Computed values

[PBEsol+DMFT] SrNbNO2 (P4mm), +3% shear strain between [100] and [001]: largest screened d-shell local moment in the paramagnetic phase = 0.000 μB, instantaneous d-shell moment (maximum over sites) = 1.455 μB
[HSE03] LaAgGa2 (R-3m): DOS within ~0.2 eV of EF = 0.408 states/eV per atom, avg. Fermi velocity vF = 6.374 10⁵ m/s
[PET-OMat-S (machine-learned potential)] TbY2AuZn2 (P-3m1): ΔHf = -0.54 eV atom⁻¹
[r2SCAN] Zr3MnO (Pm-3m), -3% uniaxial strain along [110]: net magnetic moment μ = 0.55 μ_B/atom
[HISS] Ca2Na2SeTeF2 (P4mm): theoretical bandgap = 2.70 eV
[r2SCAN] GeSiC (P3m1) (remark: without LO-TO splitting): highest Γ-point phonon frequency = 743 cm⁻¹
[HSE06] Rb2Ag2HfS4 (C222): lowest Γ-point phonon frequency excluding acoustic modes (imaginary reported as negative) = 16.75 cm⁻¹
[LDA] CrGe (P213): DOS within ~0.2 eV of EF = 0.961 states/eV per atom, spin polarisation of the electronic states near the Fermi level = 26.75 %, largest single-site spin moment (m_max) = 0.768 μB
[r2SCAN] Be5Ti (P6/mmm): ΔHf = -0.22 eV atom⁻¹
[HSE03] NiSn (Pmmn): DOS within ~0.2 eV of EF = 0.298 states/eV per atom, avg. Fermi velocity vF = 7.581 10⁵ m/s
[r2SCAN] Na3GaP2O8 (C2/m): static dielectric constant ε0 = 11.2
[RS-DDH] AlBN2 (Pmc2_1), -2.4% biaxial strain in the (100) plane: theoretical Eg^dir = 6.453 eV
[revTPSS] B4N2PAs (P3m1), +0.75% shear strain between [11-20] and [0001]: DOS within ~0.2 eV of EF = 0.072 states/eV per atom
[MACE-MPA-0 (machine-learned potential)] EuMoCoP2 (I-4m2) (remark: without LO-TO splitting): highest Γ-point phonon frequency = 380 cm⁻¹
[r2SCAN] Zr2TiCu2In3 (Amm2): DOS within ~0.2 eV of EF = 0.534 states/eV per atom, spin polarisation of the electronic states near the Fermi level = -17.04 %, largest single-site spin moment (m_max) = 0.604 μB
[r2SCAN] La2Ag3Si (Pmm2) (remark: doubtful: it relaxed to a cell whose proportions differ from the given one's by over 8%): Debye temperature derived from elastic moduli = 172.3 K
[PBEsol] Cd3S2Se (P31m): theoretical bandgap = 0.84 eV
[PBEsol] TaNbRh2Pt2Zn2 (C222): ΔHf = -0.60 eV atom⁻¹
[rVV10] BiSb3STe5 (Pm), +2.4% uniaxial strain along [001]: V/N = 33.6 Å3/atom
[PBEsol+DMFT] Zr3TiSi4 (Pm): largest screened d-shell local moment in the paramagnetic phase = 0.080 μB, instantaneous d-shell moment (maximum over sites) = 1.623 μB, quasiparticle mass enhancement = 1.052
[r2SCAN] ZnSnF6 (Fm-3m): V/N = 15.7 Å3/atom [lab value: ZnSnF6 (R-3): volume = 13.55 Å³/atom (diffraction)]
[LDA+SOC] B2 YZn (Pm-3m): theoretical bandgap = 0.00 eV [lab value: band gap = 0 eV (a metal, no gap)]
[MS-B86bl] Ta2W2Ru (C2/m): V/N = 16.0 Å3/atom
[r²SCAN+D3(BJ)] MoSSe (Cm), +0.75% biaxial strain in the (100) plane: V/N = 19.4 Å3/atom
[MACE-MPA-0 (machine-learned potential)] PtCu6Zn (P4/mmm): ΔHf = -0.10 eV atom⁻¹
[HISS] Cs2LiCdF6 (I4/mmm) (remark: doubtful: it relaxed to a cell whose proportions differ from the given one's by over 8%): V/N = 17.2 Å3/atom
[r2SCAN] ordered Ga0.375Al0.625P (R3m): a = 3.868 angstrom, unit-cell parameter c = 75.78 angstrom, ρ = 3.003 g cm⁻³, avg. NN distance rNN = 2.367 angstrom
[PBEsol] Ti3Mo3Au2 (R32) (remark: doubtful): room-temperature resistivity = 154.6 μΩ-cm
[LDA] BaMnGe (P4/nmm), -3% biaxial strain in the (100) plane: DOS within ~0.2 eV of EF = 1.250 states/eV per atom, spin polarisation of the electronic states near the Fermi level = -37.10 %, largest single-site spin moment (m_max) = 3.033 μB [lab value: unstrained BaMnGe (P4/nmm): ordered moment = 3.7 μB (powder, for Mn, neutron diffraction)]
[rVV10] beta-SeO2 (Pmc21), -1.6% biaxial strain in the (001) plane: V/N = 14.5 Å3/atom [lab value: unstrained SeO2 (P42/mbc): volume = 14.58 Å³/atom (139 K, diffraction)]
[mBEEF] BaRh3B2 (P6/mmm), +2% biaxial strain in the (0001) plane: V/N = 14.3 Å3/atom
[r2SCAN] CaMgAu2Si (I-4m2): theoretical bandgap = 0.00 eV